Crystal	Space group	System	Functional	Remark	Result	measured
tetragonal PdFe2Ru	P4/mmm	-	DFT-PBEsol	not the ground state; without LO-TO splitting	ω_max(Γ) 238 cm⁻¹	-
monoclinic GaIn2N3	Cm	-	MACE-MPA-0 (machine-learned potential)	-	formation enthalpy -0.12 eV per atom	-
hexagonal AlGaSc2O6	P-6m2	-2% biaxial strain parallel to (0001)	DFT (LDA)	-	lattice constant a 3.165 Å; c lattice constant 11.74 Å; D_calc 4.609 g/cc; mean nearest-neighbour distance 1.915 Å; minimum first-shell coordination distance d_min of Al 1.827 Å; largest Al–ligand distance in the first coordination shell 1.862 Å	-
orthorhombic Nb4CN3	Cmmm	-	MACE-MPA-0 (machine-learned potential)	-	frequency of the lowest Γ-point optical mode (negative values denote imaginary frequencies) -60.09 cm⁻¹	-
YCd2InO5	P63/mmc	-	DFT-PBEsol	-	effective mass of electrons 0.21 m_e	-
cubic WP	Fm-3m	-	MACE-MPA-0 (machine-learned potential)	-	E − E(WC-type) 786.4 meV/atom	-
cubic Tl3Gd	Pm-3m	-	DFT-PBE	-	D_calc 11.52 g/cc; mean nearest-neighbour distance 3.399 Å; lattice constant a 4.806 Å; average nearest-neighbor distance at the 12-coordinate Gd site 3.399 Å	a = 4.696 Å (AuCu3 type, X-ray diffraction)
ilmenite-type TiMgO3	-	-	DFT (LDA)	-	ΔE relative to C2/m -107.1 meV/atom	-
hexagonal InGaO3	P63/mmc	-	PW91	-	atomic volume 12.2 Å^3/atom	volume = 11.42 Å³/atom (diffraction)
Ge	-	2D form	DFT (LDA)	-	average DOS within approximately ±0.2 eV of the Fermi level 0.148 states/eV per atom	-
tetragonal ZrHfN2	P4/nmm	-3.6% biaxial strain parallel to (110)	PET-MAD-S 1.6 (machine-learned potential)	-	atomic volume 11.2 Å^3/atom	-
tetragonal AlGa4As5	I-4	-2.4% biaxial strain parallel to (001)	GFN1-xTB (tight binding)	-	atomic volume 23.0 Å^3/atom	-
NbCrAlC	P-6m2	+2.4% biaxial strain in the (11-20) plane	DFT-r2SCAN	-	lattice constant a 3.035 Å; c lattice constant 13.56 Å; D_calc 5.758 g/cc; mean nearest-neighbour distance 2.239 Å; minimum first-shell coordination distance d_min of Nb 2.186 Å; largest Nb–ligand distance in the first coordination shell 2.210 Å	-
WC-type NbN	P-6m2	at 5 GPa	DFT-PBE	-	average DOS within approximately ±0.2 eV of the Fermi level 0.114 states/eV per atom	-
Mg5HgSTe2Se3	Cm	-	DFT-r2SCAN	-	calculated band-gap energy 1.87 eV	-
ilmenite TiCoO3	-	-3% biaxial strain parallel to (10-10)	rigid-ion Morse (force field)	-	atomic volume 10.2 Å^3/atom	unstrained TiCoO3 (R-3): volume = 10.31 Å³/atom (diffraction)